[r2SCAN meta-GGA] InCu2 (I4/mmm, No. 139): enthalpy of formation = 0.0 eV/atom; vs experimental value: InCu2 (η, P63/mmc): formation enthalpy = -24 kJ/mol
[HSE06 hybrid DFT] TlRb3Cl4 (I4/mmm, No. 139), +3% biaxial strain parallel to (100), zero out-of-plane strain: calculated band gap E_g = 4.9 eV
[DFT (PBEsol)] Ba3SSe2 (Immm): ε(0) = 14
[r2SCAN+rVV10] In2AlGaAs2PSb (Pm, No. 6) (remark: doubtful: it includes the strain energy of another functional's geometry): enthalpy of formation = -0.3 eV/atom
[r2SCAN meta-GGA] ZnGaInO4 (R3m, No. 160), [1-100] axis strained uniaxially by +0.75%: ε(0) = 11
[vdW-DF3-opt1] Y4Se3STe2 (C2): atomic volume = 30 Å³ per atom
[HSEsol] CaYCuSi (F-43m): elastic constant C44 = 48.58 GPa, isotropic Poisson ratio (VRH) = 0.237, polycrystalline longitudinal sound velocity = 5.321 km s⁻¹, speed of sound (shear waves, polycrystal) = 3.125 km s⁻¹, Debye temperature (elastic) = 373.2 K
[DFT-LDA] NbAgCo4 (F-43m): enthalpy of formation = -0.1 eV/atom
[MVS] Ni2FeMgC (P4/mmm, No. 123): net spin moment = 0.4 μB per atom
[SevenNet-l3i5 (machine-learned potential)] Bi2LuO4F (C2/m) (remark: without LO-TO splitting): top zone-centre optical mode = 517 cm⁻¹
[HISS] Os3As2 (P-3m1, No. 164), sheared by +1.5% between the [0001] and [11-20] axes: calculated band gap E_g = 0.0 eV
[HSE12s] Nb7Ta2 (C2/m, No. 12), +2% isotropic strain within the (100) plane: atomic volume = 18 Å³ per atom
[vdW-DF-cx] Zr6WPt (I4/mmm), -2.4% uniaxial strain along [110], other dimensions held: calculated band gap E_g = 0.0 eV
[DFT (PBEsol)] HgSr2O2Cl2 (C2/m, No. 12) (remark: doubtful: two programs disagree under PBEsol): hole effective mass m_h* harmonically averaged over directions = 3.659 mₑ
[DFT (PBEsol)] In3Sc2Ca (P2/m, No. 10): calculated band gap E_g = 0.0 eV
[TPSS] Y2O2BrI (P4mm, No. 99): calculated band gap E_g = 3.7 eV
[DFT (PBEsol)] PdY (Cmcm, No. 63): lowest zone-centre optic mode frequency (negative when imaginary) = 93.92 cm⁻¹
[r2SCAN meta-GGA] Mo2V (I4/mmm, No. 139): atomic volume = 15 Å³ per atom
[r2SCAN+D3(BJ)] N2Se3O (Cc, No. 9): hole effective mass m_h* harmonically averaged over directions = 2.818 mₑ
[r2SCAN meta-GGA] cristobalite-type BAsO4 (I-4, No. 82), +2.4% isotropic strain within the (110) plane: atomic volume = 12 Å³ per atom; vs experimental value: unstrained BAsO4 (I-4): volume = 11.26 Å³/atom (diffraction)
[r2SCAN meta-GGA] Mg2SiO4 (P-3m1, No. 164), +3% isotropic strain within the (0001) plane: lattice strain perpendicular to the (0001) planes = -1.054 %
[DFT (PBEsol)] Ni2RhAl (P4/mmm): net spin moment = 0.1 μB per atom
[Stillinger-Weber (force field)] Zn4TeSe3 (P-43m, No. 215): atomic volume = 24 Å³ per atom
[DFT (PBEsol)] Sr2Nb2O7 (C2/m): lowest zone-centre optic mode frequency (negative when imaginary) = 84.45 cm⁻¹, relative permittivity ε_r (electronic contribution, averaged over directions) = 3.467, directionally averaged lattice thermal conductivity κ_L at room temperature = 2.953 W/mK, average lattice thermal conductivity of the isotopically pure crystal at room temperature = 2.955 W/mK, static refractive index n(0) averaged over directions = 1.862; vs experimental value: Sr2Nb2O7 (Cmc21): refractive index = 2.16 (at 589 nm, middle principal value)
[r2SCAN+SOC] L21 FeCo2Si, uniaxial [001] strain of -3.6%, laterally clamped: density of states within about 0.2 eV of the Fermi energy = 0.285 states/eV per atom, highest spin moment of any atom = 3.059 μ_B, highest atom-resolved orbital moment m_L in absolute value = 0.039 μ_B; vs experimental value: unstrained FeCo2Si (L2_1 full Heusler, Fm-3m): ordered moment = 2.6 μB (for Fe, 300 K, XMCD at L2)
[DFT (PBEsol)] AuTiZr2N (P4/mmm, No. 123): net spin moment = 0.1 μB per atom
[MS1] In4ZnP4S (R3m, No. 160) (remark: doubtful: it includes the strain energy of another functional's geometry): enthalpy of formation = -0.3 eV/atom
[AFQMC] Si2Se2SO (C2, No. 5): crystal binding energy relative to isolated atoms = 4.525 eV/atom
[HISS+SOC] zinc-blende InSb, uniaxial [110] strain of +3.6%, laterally clamped: calculated minimum direct energy gap = 0.203 eV, ΔE vs. the undeformed cell = 13.40 meV atom⁻¹, uniaxial stress σ (positive in tension) = 3.258 GPa; vs experimental value: unstrained InSb (F-43m): band gap = 0.16 eV
[PET-OMat-S (machine-learned potential)] Ag2Li2KNBr2 (R-3m, No. 166): elastic constant C44 = 8.25 GPa, ω_max(Γ) of the simulation cell = 624.7 cm⁻¹, isotropic Poisson ratio (VRH) = 0.396, polycrystalline longitudinal sound velocity = 3.067 km s⁻¹, speed of sound (shear waves, polycrystal) = 1.273 km s⁻¹, Debye temperature (elastic) = 155.8 K
[B3PW91] MgCu2SiS2Se2 (Fmm2): calculated band gap E_g = 2.7 eV
[HISS] BiLiS2 (R-3m, No. 166): calculated band gap E_g = 2.2 eV